Computed values

formula	symmetry	case	experiment	method	result
O8SiZr3	Cmmm	Sb-on-Zr substitution (Sb_Zr) (site 2 of 2), 1/6 substitution	-	AM05	theoretical largest energy gap near the Fermi level 0.943 eV; theoretical energy gap between occupied and unoccupied states 0.000 eV
ordered Ge0.2Si0.8C	I-4m2	-	-	HSE06@PBE	theoretical largest energy gap near the Fermi level 2.281 eV; theoretical energy gap between occupied and unoccupied states 2.281 eV
ordered Ge0.25Si0.75	P3m1	-1.5% biaxial strain in the (0001) plane	-	DFT-r2SCAN	theoretical largest energy gap near the Fermi level 0.578 eV; theoretical energy gap between occupied and unoccupied states 0.578 eV
ordered Si0.75Ge0.25O2	Cmmm	-	-	HSE06@PBE	theoretical largest energy gap near the Fermi level 6.070 eV; theoretical energy gap between occupied and unoccupied states 6.070 eV
BaBrCuO2Sr	R3m	-	-	HSEsol	theoretical largest energy gap near the Fermi level 4.004 eV; theoretical energy gap between occupied and unoccupied states 4.004 eV
B1 zinc(II) oxide	-	-	ZnO (phase not stated): band gap 3.2 eV (probably optical gap)	DFT (LDA)	theoretical largest energy gap near the Fermi level 0.690 eV; theoretical energy gap between occupied and unoccupied states 0.690 eV
Al2AsInP2	P3m1	-	-	DFT-PBE	theoretical largest energy gap near the Fermi level 1.388 eV; theoretical energy gap between occupied and unoccupied states 1.388 eV
PbFCl-type BrFSr	-	S-on-Br substitution (S_Br), 1/8 substitution	-	HSE06@PBE	theoretical largest energy gap near the Fermi level 3.719 eV; theoretical energy gap between occupied and unoccupied states 2.003 eV; total spin moment ms of the cell 1 μ_B; maximum site-projected spin moment 0.435 μ_B
Al5BiSb4	I-4m2	neutral native Al interstitial (Al_i), 50 atoms/cell	-	vdW-DF-C09	theoretical largest energy gap near the Fermi level 0.844 eV; theoretical energy gap between occupied and unoccupied states 0.000 eV
alpha-Si3N4	P31c	Ga substituting for Si (site 1 of 2), 1 in 12	undoped Si3N4 (P31c): optical gap 5.6 eV (powder, diffuse reflectance edge)	DFT-PBE	theoretical largest energy gap near the Fermi level 4.677 eV; theoretical energy gap between occupied and unoccupied states 0.000 eV
HfSe6Zr2	-	free-standing 2D crystal	-	RPBE	theoretical largest energy gap near the Fermi level 0.335 eV; theoretical energy gap between occupied and unoccupied states 0.335 eV
Cd3ZnS4	P1	-	-	HSE06@PBE	theoretical largest energy gap near the Fermi level 2.322 eV; theoretical energy gap between occupied and unoccupied states 2.322 eV